Calculated properties

formula, space group, system, measured, method, remark, result
Ca₆RhAu₂, No. 189, 197Au Mössbauer effect, -, r²SCAN, -, Mössbauer quadrupole splitting of gold 0.16 mm/s; electric field gradient (EFG) Vzz at gold nuclei 1.54 ×10²¹ V/m²; EFG asymmetry parameter η at the Au site 0.00
IrSbSe, No. 14, -, -, r²SCAN, -, electric field gradient (EFG) Vzz at iridium nuclei 5.95 ×10²¹ V/m²; EFG asymmetry parameter η at the Ir site 0.96; unsigned quadrupole coupling constant (QCC) of Ir 117 MHz; highest zero-field quadrupole resonance frequency of the Ir nuclei 67.2 MHz
Ti₂Ir₂Au, No. 127, -, -, r²SCAN, -, electric field gradient (EFG) Vzz at iridium nuclei -3.19 ×10²¹ V/m²; EFG asymmetry parameter η at the Ir site 0.56
Ca₆Co(CN₂)₂N₃, No. 18, T = 300 K, -, r²SCAN, -, wavenumber below which modes carry 50% of the heat in a polycrystal with 100 nm grains 94 1/cm; wavenumber below which modes carry 90% of the heat in a polycrystal with 100 nm grains 215 1/cm
SrBi2Ta2O9, Aea2, Bi vacancy, -, HSE, "By its imaginary polar vibration the perfect crystal would distort at 0 K, and these numbers are for the undistorted form", charge-state transition level (3+/2+) referenced to the VBM 0.05 eV; charge-state transition level (3+/2+) under the CBM 3.65 eV
Ce₂GeBr₂, No. 166, -, -, HSE, -, calculated minimum direct energy gap 0.89 eV
Mg₄IrPdSi₂, No. 187, -, -, r²SCAN, -, electric field gradient (EFG) Vzz at iridium nuclei 9.74 ×10²¹ V/m²; EFG asymmetry parameter η at the Ir site 0.00; unsigned quadrupole coupling constant (QCC) of Ir 192 MHz; highest zero-field quadrupole resonance frequency of the Ir nuclei 96.1 MHz
Y₃Fe₂Co₇, No. 166, -, -, r²SCAN + SOC, -, orbital contribution to the Fe magnetic moment with spins oriented along the c axis 0.054 Bohr magnetons; Fe orbital magnetic moment (spin quantization axis along a) 0.051 Bohr magnetons
Cu2MgSiTeSe3, Cm, -, -, r²SCAN, -, "RMS atomic displacement (Se, a axis, 298 K) 0.103 Å; b-axis RMS displacement of Se at 298 K 0.102 Å; rms displacement of Se along c at 298 K 0.100 Å"
Sr₈PtIn₂, No. 12, -, -, r²SCAN, -, electric field gradient (EFG) Vzz at platinum nuclei -8.76 ×10²¹ V/m²; EFG asymmetry parameter η at the Pt site 0.84
Sr₂MgAu₂, No. 127, -, -, r²SCAN, -, electric field gradient (EFG) Vzz at gold nuclei 16.3 ×10²¹ V/m²; EFG asymmetry parameter η at the Au site 0.51; unsigned quadrupole coupling constant (QCC) of Au 215 MHz; highest zero-field quadrupole resonance frequency of the Au nuclei 112 MHz
Y₃Fe₂Ni₇, No. 166, -, -, r²SCAN + SOC, -, magnetocrystalline anisotropy energy per unit volume -0.62 MJ/m³; magnetocrystalline anisotropy energy -0.34 meV per magnetic atom
YGa₂ deposited on AlGaAs₂(001), -, -, -, r²SCAN, -, interfacial energy 0.29 J/m^2
calcium fluoride (111) [Fm3̄m]/bismuth phosphate (0001) [P3₁21] interface, -, -, -, r²SCAN+rVV10 with HSE06 band edges, this method missed its lab check, conduction band offset ΔEc (positive if lower in the substrate) 2.29 eV
Ruddlesden–Popper Sr₃Ti₂O₇, -, based on the r2SCAN crystal structure, "band gap 3.14 eV (powder, UV-visible diffuse reflectance)", G0W0@r²SCAN, -, calculated band gap 3.65 eV
Ba₂Ag₃Au, No. 69, 197Au Mössbauer effect, -, r²SCAN, -, Mössbauer quadrupole splitting of gold 2.36 mm/s; electric field gradient (EFG) Vzz at gold nuclei 22.3 ×10²¹ V/m²; EFG asymmetry parameter η at the Au site 0.02